1. AlB2-type YSi₂: DFT (LDA) ΔEf -0.6 eV/atom
2. corundum (Al₂O₃): vdW-DF3-opt2 volume per atom 9 Å³/atom; vs expt.: volume 8.47 Å³/atom (diffraction)